DFT results

Compound  Space group  Theory  Remark  Result  lab value
NaBeCrF5  C2/c  r2SCAN+U  -  calculated min. direct gap 2.47 eV  -
Cs-Hg-Bi compound Cs4HgBi2  C2/m, no. 12  r2SCAN+rVV10  -  mean atomic volume 49.0 Å³ per atom  -
PrP3O9  C2221, no. 20  r2SCAN0  -  crystal density 3.56 g/cm³; energy relative to competing phases -13 meV atom⁻¹  -
Cs2Si2S5  C2/c, no. 15  HSEsol  -  net magnetization 0.00 μB per atom  -
hexagonal Laves phase ZrMn2  -  PBE  -  mean atomic volume 14.4 Å³ per atom  -
KYO2  R-3m  r2SCAN  -  net magnetization 0.00 μB per atom  -
(H3O)2Sr(SO4)2  R-3c, no. 167  r2SCAN+rVV10  -  crystal density 2.89 g/cm³; energy relative to competing phases 5 meV atom⁻¹; cohesive energy (E_coh) 4.25 eV/atom  -
Ni8Bi8SI  P4, no. 75  PBE  -  net magnetization 0.00 μB per atom  -
Rb2AuSb  Cmcm  r2SCAN  -  net magnetization 0.00 μB per atom  -
Ta3MnFe2  P4/mmm  PBE  -  magnetocrystalline anisotropy field μ_0H_A (PBE, self-consistent) 24.0 T; magnetic hardness parameter from self-consistent PBE calculations 7.08; upper limit of (BH)_max (PBE, self-consistent) 11 kJ/m³; PBE magnetic polarization μ_0M 0.24 T  -
Ca7Fe2O10  P-1  r2SCAN+U  -  maximum local magnetic moment 3.81 μB; magnetisation μ0M 0.00 T; min(E_non-FM) − EFM -4 meV per magnetic atom  -
lithium vanadium technetium oxide (LiVTc2O6)  R3, no. 146  r2SCAN  -  maximum local magnetic moment 1.52 μB; magnetisation μ0M 0.23 T; min(E_non-FM) − EFM -202 meV per magnetic atom  -
tetragonal Mn2B  I4/mcm  r2SCAN  -  mean atomic volume 9.2 Å³ per atom  volume 9.29 Å³/atom (diffraction)
cobalt iodide (CoI2)  Pna21, no. 33  r2SCAN+U+rVV10  -  maximum local magnetic moment 2.57 μB; magnetisation μ0M 0.00 T; min(E_non-FM) − EFM -32 meV per magnetic atom  -
MnNiAs  Cmc21  r2SCAN  -  net magnetization 1.34 μB per atom  -
lanthanum iron tungsten nitride (La2FeWN5)  P4/mmm, no. 123  r2SCAN  -  crystal density 8.24 g/cm³; energy relative to competing phases 29 meV atom⁻¹; cohesive energy (E_coh) 6.00 eV/atom  -
Li5CuSbAs  Pmma, no. 51  r2SCAN  -  crystal density 3.57 g/cm³; energy relative to competing phases 27 meV atom⁻¹; cohesive energy (E_coh) 2.79 eV/atom; density of states at the Fermi energy 0.01 per eV per atom  -
ruthenium cadmium hydride (RuCd2H6)  Fm-3m, no. 225  r2SCANh  -  mean atomic volume 9.0 Å³ per atom  -
Ba2NiSbO6  Fm-3m, no. 225  r2SCAN+U  -  heat of formation -2.16 eV/atom  -
Cs2RbInO3  C2/m  r2SCAN+rVV10  -  mean atomic volume 23.5 Å³ per atom  -
As2TeSeS  P1, no. 1  r2SCAN+D4  -  crystal density 4.13 g/cm³  -
lithium molybdenum oxide (Li4MoO5)  I4/m, no. 87  r2SCAN  -  mean atomic volume 8.6 Å³ per atom  Li4MoO5 (P-1): volume 8.91 Å³/atom (diffraction)
NbBr5  C2/m  r2SCAN+rVV10  -  crystal density 4.39 g/cm³; energy relative to competing phases 6 meV atom⁻¹; cohesive energy (E_coh) 3.37 eV/atom  NbBr5 (orthorhombic): density 4.36 g/cm³ (directly measured density)
Rb2Ti2O5  C2/m  r2SCAN+U  -  mean atomic volume 16.7 Å³ per atom  -
cesium sodium silver fluoride (Cs2NaAgF6)  Fm-3m, no. 225  r2SCAN  -  crystal density 4.90 g/cm³; cohesive energy (E_coh) 3.43 eV/atom  -
UAsN  P4/nmm  r2SCAN+rVV10  the magnetic order is undecided  net magnetization 0.59 μB per atom  -
Ca2NI  P63/mmc  HSE06  -  calculated bandgap energy 3.43 eV  -
Te2S3  Pnma  r2SCAN+rVV10  -  mean atomic volume 26.8 Å³ per atom  -
WOCl2  C2/m, no. 12  r2SCAN+rVV10  -  net magnetization 0.00 μB per atom  -
Ba-La-Bi compound Ba3LaBi3  R3c, no. 161  r2SCAN  -  mean atomic volume 41.1 Å³ per atom  -
tantalum iron silicide (Ta2Fe3Si)  P63/mmc, no. 194  r2SCAN  -  maximum local magnetic moment 2.13 μB; magnetisation μ0M 0.00 T; unsigned degree of spin polarisation at EF 0.0 %; min(E_non-FM) − EFM -17 meV per magnetic atom  -
Li2CoSnS4  Pc  PBE  -  calculated bandgap energy 0.68 eV  band gap 2.42 eV (monoclinic)